DFT results

Crystal	Symmetry	Case	lab value	Functional	Remark	Result
monoclinic Sr₃Al₂In₄	C2/m	-	-	LDA	-	DOS within ~0.2 eV of E_F 0.396 states/eV per atom
hexagonal Au₂Sb₃	P6₃/mmc	-	-	PBEsol	-	lowest ω_opt(Γ) (< 0 if imaginary) 26.79 cm^-1
monoclinic TiZrO₄	C2/m	-1.5% [001] uniaxial strain	unstrained TiZrO4 (orthorhombic, Pbcn): density 5.15 g/cm³ (theoretical density from unit cell)	r2SCAN	-	length of lattice vector a 12.72 Å; lattice parameter b 3.876 Å; cell length c 6.713 Å; mass per unit volume 4.229 g/cm^3; average distance from each atom to its closest neighbor 1.913 Å; shortest bond length from Ti to its first coordination sphere 1.821 Å
RbNaMnF5	Pmmm	-	-	r2SCAN	-	net spin moment 0.50 μB per atom
monoclinic Cs₂H₂Te	C2/c	-	-	r2SCAN	doubtful	harmonic average of the effective mass of holes over crystal directions 2.413 mₑ
C14 Laves phase TaCo₂	-	+2.4% equibiaxial strain in (10-10)	-	PET-OMat-S (machine-learned potential)	-	ΔE vs. the undeformed cell 16.99 meV atom⁻¹; average in-plane stress (σ_xx + σ_yy)/2 (tensile > 0) 8.612 GPa
CuCN2	P63/mmc	-	-	HSE06	-	formation energy from the elements 0.53 eV/atom
rhombohedral SrMnO₃ (strontium manganese trioxide)	R-3c	-	SrMnO3 (4H hexagonal perovskite, P63/mmc): band gap 2.5 eV (film, UV-Vis transmission)	HISS	not the ground state; doubtful	calculated band-gap energy 1.17 eV
monoclinic SnFBr	C2/m	-	-	rev-vdW-DF2	doubtful	harmonic average of the effective mass of holes over crystal directions 0.730 mₑ
tetragonal AgCuZnSiTe₄	I-4	-	-	AM05	-	C44 25.02 GPa; polycrystalline Poisson's ratio ν (Hill average) 0.332; polycrystalline longitudinal sound velocity 3.649 km s⁻¹; S-wave velocity of the polycrystalline material 1.832 km s⁻¹; Debye temperature from elastic constants 200.4 K
trigonal SrTlO₆Br	P312	-	-	MN15-L	-	electron effective mass 0.40 mₑ
tetragonal FePt₃	I4/mmm	-1.5% equibiaxial strain in (001)	-	HSE12s	doubtful	ΔE vs. the undeformed cell 6.355 meV atom⁻¹; average in-plane stress (σ_xx + σ_yy)/2 (tensile > 0) -4.351 GPa
tetragonal V₃Pt₅	P4/mmm	-	-	vdW-DF3-opt1	-	formation energy from the elements -0.55 eV/atom
monoclinic MnSnS₄	P2/m	non-spin-polarized	-	RPA@PBEsol	doubtful: it includes the strain energy of another functional's geometry	total energy relative to the ferromagnetically initialized calculation 1141 meV per Mn atom
trigonal W₃TiC₂Ge₂	P3m1	-	-	rMS-RPBEl	-	DOS within ~0.2 eV of E_F 0.374 states/eV per atom
tetragonal silver gallium disulfide	-	+1.2% equibiaxial strain in (100)	-	r2SCAN	-	electron effective mass 0.18 mₑ
monoclinic Ag₂HfS₂Se	C2/m	-	-	PBEsol	doubtful	electron effective mass 0.39 mₑ
orthorhombic Zr₂Co₂Cu	Immm	-	-	vdW-DF3-opt1	-	DOS within ~0.2 eV of E_F 0.923 states/eV per atom
Ta2MoS5Se	Cm	+1.5% shear strain between [100] and [010]	-	rVV10	-	DOS within ~0.2 eV of E_F 0.654 states/eV per atom; ΔE vs. the undeformed cell 0.882 meV atom⁻¹; tangential stress 0.950 GPa
monoclinic Ti₆C₃N	C2	same cell size and shape as Zr₆C₃N	-	r2SCAN	-	DOS within ~0.2 eV of E_F 0.639 states/eV per atom
monoclinic ZnBr₃	C2	-	-	PET-OMat-S (machine-learned potential)	without LO-TO splitting	highest phonon wavenumber at q = 0 (without LO–TO splitting) 213 cm^-1
PdS6Br2	P-1	+1% uniaxial strain along [001]	-	r²SCAN+rVV10	-	volume 23.6 Å³ per atom
rhombohedral CdHgSe₂	R3m	-	-	B3PW91	-	calculated band-gap energy 0.72 eV
monoclinic AuSb	P2₁/m	-	-	LDA (VWN)	-	DOS within ~0.2 eV of E_F 0.419 states/eV per atom; average electron speed at the Fermi level 10.51 10⁵ m/s